Calculated properties

crystal  space group  system  functional  remark  result  lab value
Rb2S3  Cmc21  on the lattice of K2S3  TPSS  doubtful  hole mass (harmonic mean over directions) 2.509 m_e  -
Nb1 O8 Ta1 V2  C2/m, monoclinic  -  DFT-PBEsol  -  net moment 0.30 μB per atom  -
Br1 In3 O4  P4/mmm, tetragonal  -  MACE-MPA-0 (machine-learned potential)  without LO-TO splitting  top optical phonon 573 cm⁻¹  -
Hf1 O8 Sn3  C2/m, monoclinic  -  DFT-PBE  -  density 7.272 g/cm³; mean distance to the nearest neighbour 2.085 Å; lattice constant a 9.665 Å; lattice constant b 6.477 Å; lattice constant c 4.834 Å; β of the conventional cell 90.17 °  -
zinc tin antimonide  I-42d, tetragonal  -0.8% axial strain in the [001] direction  PET-MAD-S 1.6 (machine-learned potential)  -  volume 31.3 Å³ per atom  -
Cu2 Ni1 Ru1  Pmm2, orthorhombic  -  MACE-MPA-0 (machine-learned potential)  -  bulk modulus 166 GPa  -
cubic barium difluoride  Fm-3m, cubic  -  DFT-PBE  -  mean electronic relative permittivity 2.358; long-wavelength refractive index (mean over directions) 1.536; birefringence (extraordinary less ordinary index) 0.000  electronic permittivity 2.16, refractive index 1.47 (at 800 nm)
WTe2  -  sheet, -1% biaxial strain in its plane  DFT (r2SCAN)  -  energy relative to the unstrained cell 2.703 meV/atom; mean in-plane stress, positive in tension -1.177 N/m  -
silver cobaltite  R-3m, rhombohedral  -  DFT (r2SCAN)  -  density 7.963 g/cm³; mean distance to the nearest neighbour 2.078 Å; lattice constant a 2.841 Å; lattice constant c 17.79 Å; mean distance from the Ag site to its 6 nearest neighbours 2.569 Å  a = 2.873, c = 18.336 Å (3-layer polytype, powder)
Al5 Mo1  P6<sub>3</sub>22, hexagonal  -2% axial strain in the [0001] direction  PET-OMat-S (machine-learned potential)  -  energy relative to the unstrained cell 4.993 meV/atom; uniaxial stress, positive in tension -5.129 GPa  -
La2TiNiO6  Fm-3m  -  DFT (r2SCAN)  -  volume 11.9 Å³ per atom  -
Ba3 Se1 Te2  P-6m2, hexagonal  at the lattice parameters of Pb<sub>3</sub>SeTe<sub>2</sub>  MACE-MPA-0 (machine-learned potential)  -  bulk modulus 71 GPa  -
Cd1 S1 Se1 Zn1  P3m1, trigonal  biaxial ε<sub>∥</sub> = -1%, (0001) plane  DFT-PBE  -  lattice constant a 4.079 Å; lattice constant c 6.806 Å; density 4.891 g/cm³; mean distance to the nearest neighbour 2.435 Å; shortest distance from S to its first shell of neighbours 2.350 Å; longest distance from S to its first shell of neighbours 2.540 Å  -
rock-salt lithium bromide  -  -  PET-OMat-S (machine-learned potential)  without LO-TO splitting  top optical phonon 144 cm⁻¹  LiBr (Fm-3m): highest zone-centre phonon 171 cm⁻¹ (film, 295 K, far-infrared transmission minimum)
As1 Ga3 In1 N3  P3m1, trigonal  -  GFN1-xTB (tight binding)  -  shear modulus (Hill average) 31.75 GPa; Young's modulus (Hill average) 83.91 GPa; elastic constant C11 121.2 GPa; elastic constant C12 52.50 GPa; elastic constant C13 52.83 GPa; elastic constant C33 149.6 GPa  -
β-Ga2O3  C2/m  +2% uniaxial strain along [010]  DFT-PBEsol  -  volume 10.8 Å³ per atom  unstrained Ga2O3 (C2/m): volume 10.44 Å³/atom (273 K, diffraction)
titanium(IV) sulfide  P6<sub>3</sub>/mmc, hexagonal  -1.5% axial strain in the [0001] direction  GFN1-xTB (tight binding)  doubtful: it relaxed to a cell whose proportions differ from the given one's by over 8%; without LO-TO splitting  top optical phonon 368 cm⁻¹  -
Cd2 Mn2 N1  Cmmm, orthorhombic  -  DFT-PBE  -  energy of formation 0.11 eV per atom  -
Hf1 Se4 Zr1  -  2D sheet  optB88-vdW  -  ionization potential 5.84 eV  -
Cd2 Hg6 S7 Se1  Cm, monoclinic  -  PET-OMAD-S (machine-learned potential)  -  energy of formation -0.30 eV per atom  -
Pb6 S1 Se2 Te3  C2/m, monoclinic  biaxial ε<sub>∥</sub> = +1.2%, (001) plane  GFN1-xTB (tight binding)  -  energy relative to the unstrained cell 2.024 meV/atom; mean in-plane stress, positive in tension 0.993 GPa  -
beta-germanium(IV) nitride  -  -  DFT (LDA)  -  energy of formation -0.33 eV per atom  Ge3N4 (phase not stated): formation enthalpy -15.7 kcal/mol (298 K)
Cu2 Fe1 Sn1  Amm2, orthorhombic  under 6 GPa  DFT-PBE  -  volume 13.7 Å³ per atom  -
Cs4 I3 P1 Sn1  P-6m2, hexagonal  +1% axial strain in the [0001] direction  DFT-PBE  doubtful  energy relative to the unstrained cell 0.784 meV/atom  -